PBE0 gives NaRhS2 (space group P-3m1) (+2% uniaxial strain along [11-20]) a calculated band gap of 2.74 eV.
DFT-PBEsol predicts that InPS4 (space group I-4) has a calculated band gap of 2.25 eV. Experiment gives it a band gap of 3.44 eV.
TPSSh predicts that NiAs-type magnesium telluride (space group P63/mmc) has a calculated band gap of 1.58 eV. In experiments on MgTe (F-43m), the band gap is 3.5 eV (quoted in the Experimental column of Table 1).
DFT (r2SCAN) gives Zr2Cu3Ga (space group R-3m) a calculated band gap of 0.00 eV.
HSEsol predicts that BaSrBiF (space group P4/nmm) (on the lattice of BaCaBiF) has a calculated band gap of 1.14 eV.
hybrid DFT (HSE06) gives Pt2Cu2AsPS4 (space group Cm) (at 4 GPa) a calculated band gap of 0.69 eV.
evGW@r²SCAN gives Mg2Ge4Te3Se3 (space group Cm) a calculated band gap of 0.77 eV.
optB88-vdW gives germania (space group Pnma) a calculated band gap of 2.73 eV. Experimentally, GeO2 (amorphous) has an optical gap of 5.6 eV (absorption edge, fused glass).